Q: What does HSE06+D3(BJ) give for HfTiCl6 [P-31m] (remark: doubtful: it includes the strain energy of another functional's geometry)?
A: The energy of formation is -1.92 eV/atom.

Q: What does r2SCAN give for tungstic oxide [P63] (remark: doubtful: two programs disagree under PBEsol)?
A: The energy of formation is -2.25 eV/atom.
In the lab, WO3 (P21/c) shows a formation enthalpy of -201.45 kcal/mol (298 K, yellow form).

Task: estimate the PBEsol result for RhPt2 [I4/mmm].
Answer: energy of formation -0.01 eV/atom

Task: estimate the r2SCAN result for Pd2AgAl [P4/mmm].
Answer: energy of formation -0.63 eV/atom

Q: What does TM give for MoB [I41/amd] (remark: doubtful: it includes the strain energy of another functional's geometry)?
A: The energy of formation is -0.59 eV/atom.
Experiment gives MoB (I41/amd) a formation enthalpy of -103.9 kJ/mol (powder, 298 K).

Task: estimate the r2SCAN result for MgAsP [C222] (SL with (m, n) = (2, 2)).
Answer: energy of formation -0.44 eV/atom

Q: What does BLYP+D3(BJ) give for Ca2ZnCdP2 [Cm] (1 + 1 superlattice)?
A: The energy of formation is -0.90 eV/atom.

Task: estimate the r2SCAN result for MnPtNi6 [P4/mmm] (SL with (m, n) = (2, 2)).
Answer: energy of formation -0.15 eV/atom

Task: estimate the PBEsol result for Ba2GaNbO6 [Fm-3m].
Answer: energy of formation -2.82 eV/atom

Q: What does r2SCAN give for AgGa3AsPSe2 [Pm] (2 + 2 superlattice)?
A: The energy of formation is -0.49 eV/atom.

Task: estimate the optPBE-vdW result for ZrTaNbMoS8 [Cm] (SL with (m, n) = (1, 1)) (remark: doubtful: it includes the strain energy of another functional's geometry).
Answer: energy of formation -1.18 eV/atom

Task: estimate the WC result for MgYCuAsP [P3m1] (1 + 1 superlattice) (remark: doubtful: it includes the strain energy of another functional's geometry).
Answer: energy of formation -0.88 eV/atom

Task: estimate the SCAN+rVV10 result for Mo2Ni3Pt3 [R-3m] (SL with (m, n) = (1, 1)) (remark: doubtful: it includes the strain energy of another functional's geometry).
Answer: energy of formation -0.08 eV/atom

Task: estimate the OFR2 result for Pt2Cu3Au3 [P2/c] (SL with (m, n) = (2, 2)) (remark: doubtful: it includes the strain energy of another functional's geometry).
Answer: energy of formation -0.05 eV/atom

Q: What does r2SCAN give for Th2CuAgP2O2 [P-4m2]?
A: The energy of formation is -2.12 eV/atom.

Task: estimate the HSE06 result for SrCaAgMg [Pm] (SL with (m, n) = (1, 1)).
Answer: energy of formation -0.14 eV/atom

Task: estimate the LDA result for LaScAl4 [F-43m] (SL with (m, n) = (1, 1)).
Answer: energy of formation -0.45 eV/atom

Task: estimate the SevenNet-0 (machine-learned potential) result for KNaIn2As2 [P21/m] (SL with (m, n) = (2, 2)).
Answer: energy of formation -0.41 eV/atom

Q: What does PBEsol give for Ni4SnBiSb2 [Pmm2] (2 + 2 superlattice)?
A: The energy of formation is -0.14 eV/atom.

Task: estimate the PBEsol result for AlInB4 [Pmmm] (1 + 1 superlattice).
Answer: energy of formation 0.32 eV/atom

Task: estimate the r2SCAN result for TaVNi6 [Pmm2] (1 + 1 superlattice).
Answer: energy of formation -0.26 eV/atom

Task: estimate the RPA@r²SCAN result for GeZrO3 [R3m].
Answer: energy of formation -2.57 eV/atom

Q: What does r2SCAN give for Y6Ga2CN [P4/mmm] (SL with (m, n) = (1, 1))?
A: The energy of formation is -0.92 eV/atom.

Task: estimate the PBEsol result for BaSrCd2Sb4 [P4/nmm] (SL with (m, n) = (2, 2)).
Answer: energy of formation -0.61 eV/atom